Simulation summary

Crystal	Space group	Case	Theory	Remark	Average volume per atom [Å3/atom]	lab value
tetragonal CaTiO3	-	+2.4% equibiaxial strain in (001)	r²SCAN	-	11.6	unstrained CaTiO3 (I4/mcm): volume 11.76 Å³/atom (298 K, diffraction)
LiSbO2	R-3m	-	SevenNet-l3i5+D3(BJ) (machine-learned potential)	-	12.1	-
SnSi5	P3m1, No. 156	-	rSCAN	-	22.3	-
face-centered cubic Pt	-	-	rSCAN	-	15.3	volume 15.08 Å³/atom (diffraction)
BaCaZr2O6	P4/mmm	-	r²SCAN	-	14.4	-
VFe3N	P4/mmm	-0.5% biaxial strain in the (110) plane	GGA-PBEsol	doubtful	10.2	-
Ga2AlAs2Sb	Imm2, No. 44	+0.75% [100] uniaxial strain	GGA-PBEsol	-	25.0	-
Zr2GeSiO8	C2	-	MACE-MPA-0 (machine-learned potential)	-	24.8	-
Nb4VC5	R-3m	at 4 GPa	GGA-PBEsol	-	10.4	-
LiZnSb	P4/nmm	+1.5% biaxial strain in the (100) plane	rev-vdW-DF2	-	21.8	-
Ga4Al4N5P3	Pm, No. 6	-2.25% [001] uniaxial strain	GGA-PBE	-	14.2	-
ordered Cd0.5Zn0.5Sn2O5	Amm2, No. 38	+2% equibiaxial strain in (010)	GGA-PBEsol	-	13.9	-
HfTaC2	R-3m, No. 166	-	GGA-PBE	-	11.8	-
AlB2-type HfB2	P6/mmm	-1.6% uniaxial strain along [0001]	DFT-LDA	-	9.4	unstrained HfB2 (P6/mmm): volume 9.90 Å³/atom (diffraction)
W6Ag	Fmmm, No. 69	-	GFN1-xTB (tight binding)	-	17.4	-
CuO	P4/nmm, No. 129	-	rev-vdW-DF2	-	11.8	CuO (C2/c): volume 9.85 Å³/atom (diffraction)
ordered In0.25Ga0.75Te	P3m1, No. 156	+2% [1-100] uniaxial strain	PET-OMat-S+D3(BJ) (machine-learned potential)	-	31.4	-
ordered Sn0.5Si0.5O2	P2_1, No. 4	-	MACE-MPA-0 (machine-learned potential)	-	15.7	-
LiScS2	P3m1, No. 156	+1% equibiaxial strain in (0001)	CHGNet 0.3.0+D3(BJ) (machine-learned potential)	-	20.4	-
In3GaTe2Se2	C2	-1.6% uniaxial strain along [001]	r²SCAN	-	30.5	-
Be3ZnO3Se	Pm	-	GGA-PBEsol	-	10.9	-
TiSi	Cmmm	-	LAK	-	14.7	-
PdSn	Pnma, No. 62	-	r²SCAN	-	19.5	volume 18.74 Å³/atom (diffraction)
rock-salt CdS	-	-	GGA-PBE	-	20.8	CdS (F-43m): volume 24.81 Å³/atom (diffraction)